Calculated properties

GaPtSc₂ (space group P2₁/m) was studied in r2SCAN, where its electronic DOS at the Fermi energy equals 0.42 per eV per atom.
F₆SiV (space group R3̄) was studied in r2SCAN+U, where its valence band edge splitting ΔEv between spin channels equals 4.83 eV and its width of the fully spin-polarized energy window above the CBM equals 0.60 eV.
In the lab, AlP (F-43m) shows a band gap of 2.45 eV (300 K, indirect absorption edge). zinc blende aluminum monophosphide (space group F4̄3m) was studied in r2SCAN, where its r2SCAN band gap before spin-orbit correction equals 1.93 eV.
Within r2SCAN, In₂MgPd₂ (space group P3̄m1) is found to have a Vzz(Mg) of 2.42 ×10²¹ V/m², an asymmetry parameter of the electric field gradient at Mg of 0.00, an absolute value of the nuclear quadrupole coupling constant of magnesium of 11.6 MHz, a maximum magnesium nuclear quadrupole resonance (NQR) frequency of 3.49 MHz, a Vzz(Pd) of -2.63 ×10²¹ V/m² and an asymmetry parameter of the electric field gradient at Pd of 0.00.